Simulation summary

| Formula | Symmetry | Case | experiment | Method | Volume per atom [Å³/atom] |
|---|---|---|---|---|---|
| Mo3Ag2Si5 | Pmmn | - | - | r2SCAN | 14.5 |
| VO2(M1) | P21/c | ISPIN = 1 | VO2 (P21/c): volume = 9.84 Å³/atom (diffraction) | r²SCAN+U+rVV10 | 9.6 |
| CdZnSi2As4 | I-4 | - | - | HSE06 | 22.8 |
| MgSnN2 | Pna21 | - | - | r2SCAN | 13.9 |